- Al$_4$IrPt$_3$ [#146]: PET-OMat-S (machine-learned potential) minimum optical phonon frequency ω$_{min}$ at the Γ point (imaginary modes negative) 86.58 cm⁻¹
- Zn$_2$CdMgS$_4$ [#156]: PBEsol+U hole eff. mass (directional harmonic avg.) 0.559 m0
- VLaPb$_2$O$_6$ [#25]: DFT-PBE (remark: doubtful) effective mass of electrons 1.88 m0
- SbVS4 [P3m1], -3% biaxial strain in the (0001) plane: PBE+D3(BJ) strain along the (0001) plane normal 1.811 %
- AlTlSb$_2$ [#115], sheared by +4.5% between the [100] and [001] axes: DFT (LDA) energy difference ΔE with respect to the unstrained lattice 5.628 meV/atom, τ$_{shear}$ 1.252 GPa
- Hg2SeTe [P3m1], on the lattice of Cd2SeTe: SevenNet-0 (machine-learned potential) elastic stiffness coefficient c$_{44}$ 5.24 GPa, Poisson's ratio (Voigt–Reuss–Hill average) 0.446, v$_L$ (polycrystal) 2.482 km/s, transverse elastic wave velocity in the polycrystal 0.776 km/s, Debye temperature Θ$_D$ from the average sound velocity 81.93 K
- GaMn$_3$N [#221], sheared by +3.6% between the [110] and [001] axes: DFT (LDA) density of states within about 0.2 eV of the Fermi energy 0.741 states/eV per atom, spin polarisation near the Fermi level -24.95 %, highest spin moment of any atom 1.023 μ_B [measured: unstrained GaMn3N (cubic, Pm-3m): ordered moment = 2.34 μB (for Mn, 4.2 K)]
- Nb$_2$Ta$_2$HfN$_5$ [#139]: DFT-r2SCAN density of states within about 0.2 eV of the Fermi energy 0.314 states/eV per atom
- AsTaO4 [Cmcm]: r2SCAN+rVV10 (remark: doubtful: it includes the strain energy of another functional's geometry) enthalpy of formation -2.24 eV/atom
- AlGa$_3$InP$_5$ [#160]: DFT-PBE enthalpy of formation -0.40 eV/atom
- Cu$_3$AsS$_4$ [#31], biaxially strained by -1.5% in the (001) plane: PET-MAD-S 1.6 (machine-learned potential) energy difference ΔE with respect to the unstrained lattice 4.320 meV/atom, mean in-plane normal stress in the tension-positive convention -2.594 GPa
- In$_2$Zr$_4$BO [#164], P = 8 GPa: DFT-PBE calculated band gap 0.00 eV
- ordered AlP$_{0.75}$As$_{0.25}$ [#38]: GFN1-xTB (tight binding) minimum optical phonon frequency ω$_{min}$ at the Γ point (imaginary modes negative) 69.51 cm⁻¹
- Hf2TiNbN4 [P2/m]: DFT-PBE density of states within about 0.4 eV of the Fermi energy 0.376 states/eV per atom
- Hf$_2$CN [#10]: optB88-vdW density of states within about 0.4 eV of the Fermi energy 0.223 states/eV per atom
- MgGeSn2N4 [I-4]: DFT (LDA) average volume per atom 14.0 Å³ per atom
- Zn$_2$Be$_3$Mg$_3$S$_8$ [#12], P = 2 GPa: WC effective mass of electrons 0.56 m0
- monoclinic Ga$_2$O$_3$, +3% [010] uniaxial strain: PET-OMAD-S (machine-learned potential) energy difference ΔE with respect to the unstrained lattice 7.132 meV/atom, σ (uniaxial, tension positive) 7.048 GPa
- MoNbN [P3m1]: MACE-MPA-0 (machine-learned potential) average volume per atom 12.7 Å³ per atom
- Cs2KHoCl6 [Fm-3m]: DFT-HSE06 highest spin moment of any atom 3.934 μ_B
- YSc$_2$N$_3$ [#164]: SevenNet-l3i5 (machine-learned potential) elastic stiffness coefficient c$_{44}$ 119.8 GPa, Poisson's ratio (Voigt–Reuss–Hill average) 0.218, v$_L$ (polycrystal) 8.341 km/s, transverse elastic wave velocity in the polycrystal 5.008 km/s, Debye temperature Θ$_D$ from the average sound velocity 708.5 K
- cubic perovskite AlYO$_3$: DFT-r2SCAN average volume per atom 10.0 Å³ per atom [measured: AlYO3 (P63/mmc): volume = 12.34 Å³/atom (diffraction)]
- TaLuO$_4$ [#31]: DFT-PBE enthalpy of formation -3.17 eV/atom
- MnTe [#194], biaxially strained by +1.2% in the (0001) plane: DFT-PBEsol (remark: doubtful) density of states within about 0.2 eV of the Fermi energy 0.152 states/eV per atom
- V$_3$RuO$_8$ [#65]: DFT-PBE (remark: doubtful) density of states within about 0.4 eV of the Fermi energy 0.544 states/eV per atom, spin polarisation near the Fermi level 52.07 %, highest spin moment of any atom 0.646 μ_B
- cubic perovskite ZrSrO$_3$: DFT-PBE enthalpy of formation -3.21 eV/atom [measured: ZrSrO3 (Pnma): formation enthalpy = -1767.3 kJ/mol (298 K)]
- ordered In$_{0.25}$Ga$_{0.75}$Te [#156]: DFT (LDA) average volume per atom 29.9 Å³ per atom
- CoBrCl, nanosheet: DFT-r2SCAN net spin moment 1.00 Bohr magnetons per atom
- V$_2$ZrHfSi$_2$Ge$_2$ [#25], -0.75% [001] uniaxial strain: DFT-PBEsol (remark: doubtful) energy difference ΔE with respect to the unstrained lattice 0.194 meV/atom
- HfZr [R-3m]: DFT-PBE density of states within about 0.2 eV of the Fermi energy 1.529 states/eV per atom, mean Fermi velocity ⟨v$_F$⟩ 4.451 10⁵ m/s, VRH shear modulus G 36.80 GPa, isotropic Young's modulus in the Voigt–Reuss–Hill (VRH) scheme 98.59 GPa, total energy with respect to the P$\bar{6}$m2 structure 62.57 meV/atom, Poisson's ratio (Voigt–Reuss–Hill average) 0.340
- Sr₂Hg₄CdTl [R-3m]: LAK calculated band gap 0.00 eV
- Al2CuSn [P4mm]: DFT-PBEsol (remark: doubtful) mean Fermi velocity ⟨v$_F$⟩ 8.938 10⁵ m/s